DFT results

crystal  symmetry  system  lab value  theory  remark  result
tetragonal Al4Ni3Co  #123  -  -  PBE  -  density of states N(E) averaged over approximately E_F ± 0.2 eV 0.625 states/eV per atom
orthorhombic NbTiSi2  #71  -  -  PBE  -  density of states N(E) averaged over approximately E_F ± 0.2 eV 0.479 states/eV per atom; average v_F 5.428 10⁵ m/s
iron selenide (FeSe)  -  nanosheet, biaxially strained in plane by +1.5%  -  WC  doubtful  density of states N(E) averaged over approximately E_F ± 0.2 eV 0.664 states/eV per atom
tetragonal LiInO  #123  (001) plane strained biaxially by -2.25%  -  LDA+SOC  -  density of states N(E) averaged over approximately E_F ± 0.2 eV 0.151 states/eV per atom; average v_F 7.675 10⁵ m/s
ZrNb2N3  P-3m1  at 2 GPa  -  PBEsol  -  density of states N(E) averaged over approximately E_F ± 0.2 eV 0.401 states/eV per atom
tetragonal ZnAuH2  #123  -  -  SCAN  -  density of states N(E) averaged over approximately E_F ± 0.2 eV 0.128 states/eV per atom
trigonal ReMoS3Se  #156  -1.5% biaxial (0001) strain at constant perpendicular cell length  -  PBE  -  density of states N(E) averaged over approximately E_F ± 0.2 eV 0.342 states/eV per atom
ZrTaC2  P4/mmm  -  -  LDA  -  density of states N(E) averaged over approximately E_F ± 0.2 eV 0.290 states/eV per atom; average v_F 7.391 10⁵ m/s
cubic InPr3N  #221  -  -  PBEsol  -  density of states N(E) averaged over approximately E_F ± 0.2 eV 4.907 states/eV per atom; spin polarization P close to the Fermi level 87.82 %; largest local magnetic moment (spin contribution) 1.982 μB
cubic hafnium nitride (HfN)  #225  at the lattice parameters of TiN  unstrained HfN (NaCl type, Fm-3m): Young's modulus 464 GPa; unstrained HfN (rock salt, Fm-3m): shear modulus 174 GPa  PBE  -  density of states N(E) averaged over approximately E_F ± 0.2 eV 0.251 states/eV per atom; average v_F 12.45 10⁵ m/s; Hill-averaged shear modulus G_H 258.2 GPa; VRH-averaged elastic modulus E 670.6 GPa; elastic tensor component C11 1250 GPa; elastic tensor component C12 208.2 GPa
Sn3S4Se2  -  nanosheet, at the lattice parameters of W3S4Se2  -  PBEsol  -  density of states N(E) averaged over approximately E_F ± 0.2 eV 0.271 states/eV per atom
hexagonal tin (Sn)  #194  -  -  r²SCAN+D3(BJ)  -  density of states N(E) averaged over approximately E_F ± 0.2 eV 0.025 states/eV per atom
PtNiAl2  Pmn21  -4.5% uniaxial strain along [010], other dimensions held  -  PBE  -  density of states N(E) averaged over approximately E_F ± 0.2 eV 0.337 states/eV per atom; strain energy E_s 15.53 meV per atom; uniaxial stress σ (positive in tension) -7.452 GPa
B2 nickel monoaluminide  #221  ε_[110] = +2%, uniaxial  -  PBE  -  density of states N(E) averaged over approximately E_F ± 0.2 eV 0.431 states/eV per atom; average v_F 6.843 10⁵ m/s; strain energy E_s 3.386 meV per atom; uniaxial stress σ (positive in tension) 4.458 GPa
orthorhombic Ru3PdSi4  #38  -  -  PBE  -  density of states N(E) averaged over approximately E_F ± 0.2 eV 0.465 states/eV per atom
cubic PtCo  #221  under 4 GPa  PtCo (P4/mmm): ordered moment 1.7 μB (for Co, on a powder)  WC  -  density of states N(E) averaged over approximately E_F ± 0.2 eV 1.697 states/eV per atom; average v_F 2.349 10⁵ m/s; spin polarization P close to the Fermi level -77.29 %; largest local magnetic moment (spin contribution) 1.864 μB
trigonal Al2SnCuS5  #156  -  -  LDA  -  density of states N(E) averaged over approximately E_F ± 0.2 eV 0.314 states/eV per atom
CaMg5SnGeO2  Amm2  -  -  optB88-vdW  -  density of states N(E) averaged over approximately E_F ± 0.2 eV 0.122 states/eV per atom
fcc copper  -  -  shear modulus 46 GPa (298 K, annealed), Young's modulus 117 GPa (hard temper), C11 168.4 GPa (single crystal, 300 K, adiabatic), C12 123 GPa (fcc, single crystal, 298 K)  r2SCAN  -  density of states N(E) averaged over approximately E_F ± 0.2 eV 0.282 states/eV per atom; average v_F 11.53 10⁵ m/s; Hill-averaged shear modulus G_H 57.40 GPa; VRH-averaged elastic modulus E 154.2 GPa; elastic tensor component C11 201.3 GPa; elastic tensor component C12 145.0 GPa
Li2BiNbSe6  P4/m  at 0.5 GPa  -  LDA  -  density of states N(E) averaged over approximately E_F ± 0.2 eV 0.359 states/eV per atom
monoclinic Ga6WTi  #12  -  -  WC  -  density of states N(E) averaged over approximately E_F ± 0.2 eV 0.290 states/eV per atom
orthorhombic Ta2Li2P3Cl3  #38  -  -  PBE  -  density of states N(E) averaged over approximately E_F ± 0.2 eV 0.371 states/eV per atom
Ga2NP  P-3m1  -  -  LDA (VWN)  -  density of states N(E) averaged over approximately E_F ± 0.2 eV 0.335 states/eV per atom; average v_F 8.867 10⁵ m/s
orthorhombic VTa2C3  #71  -  -  PBEsol  -  density of states N(E) averaged over approximately E_F ± 0.2 eV 0.411 states/eV per atom